PBEsol predicts that trigonal neptunium trihydride (NpH3) (P-3m1) ((0001)-plane biaxial strain: +2.4%) has an a of 3.699 Å, a lattice constant c of 6.451 Å, a D_calc of 10.43 g/cm³, a mean distance to the closest neighbouring atom of 2.056 Å, a minimum distance from H to its nearest neighbors of 1.968 Å and a longest H–X distance (X = first-shell neighbor) of 2.479 Å. As measured, unstrained NpH3 (trigonal, P-3c1) has a density of 9.64 g/cm³.
HSE06+D3 predicts that tetragonal C4H8I4Sn (P-421c) ((110)-plane biaxial strain: +1%) has an a of 9.530 Å, a lattice constant c of 7.466 Å, a D_calc of 3.343 g/cm³, a mean distance to the closest neighbouring atom of 1.396 Å, a minimum distance from H to its nearest neighbors of 1.087 Å and a longest H–X distance (X = first-shell neighbor) of 1.088 Å. Measurements on unstrained C4H8I4Sn (P-421c) find a = 9.402, c = 7.405 Å (298 K, diffraction).
r²SCAN predicts that hexagonal Zr6RuGa2 (P-62m) has an a of 7.896 Å, a lattice constant c of 3.381 Å, a D_calc of 7.167 g/cm³ and a mean distance to the closest neighbouring atom of 2.809 Å.
r²SCAN gives orthorhombic LaNi4Co (Cmmm) an a of 5.106 Å, a b lattice parameter of 8.415 Å, a lattice constant c of 3.960 Å, a D_calc of 8.444 g/cm³ and a mean distance to the closest neighbouring atom of 2.494 Å.
PBEsol gives tetragonal ScMnPt2 (P4/mmm) ((001)-plane biaxial strain: -2.4%) an a of 3.964 Å, a lattice constant c of 3.814 Å, a D_calc of 13.58 g/cm³, a mean distance to the closest neighbouring atom of 2.751 Å, a minimum distance from Mn to its nearest neighbors of 2.751 Å and a longest Mn–X distance (X = first-shell neighbor) of 2.803 Å.
r²SCAN gives trigonal La6TiNbBi10 (P-31m) ((0001)-plane biaxial strain: +1%) an a of 9.934 Å, a lattice constant c of 6.398 Å, a D_calc of 9.305 g/cm³, a mean distance to the closest neighbouring atom of 3.135 Å, a minimum distance from Bi to its nearest neighbors of 2.967 Å and a longest Bi–X distance (X = first-shell neighbor) of 3.670 Å.
PBEsol gives monoclinic SrTeF6 (C2/m) an a of 10.97 Å, a b lattice parameter of 6.364 Å, a lattice constant c of 6.333 Å, a D_calc of 3.027 g/cm³, a mean distance to the closest neighbouring atom of 2.138 Å and an angle between the a and c axes of the conventional cell of 125.2 °.
HSE06+D3 gives SeO2 (Pmc21) (-2% biaxial strain in the (010) plane) an a of 4.969 Å, a b lattice parameter of 4.559 Å, a D_calc of 4.255 g/cm³, a mean distance to the closest neighbouring atom of 1.675 Å, a minimum distance from O to its nearest neighbors of 1.619 Å and a longest O–X distance (X = first-shell neighbor) of 1.786 Å. Experimentally, unstrained SeO2 (selenolite, tetragonal, P42/mbc) has a density of 4.161 g/cm³ (299 K, X-ray diffraction).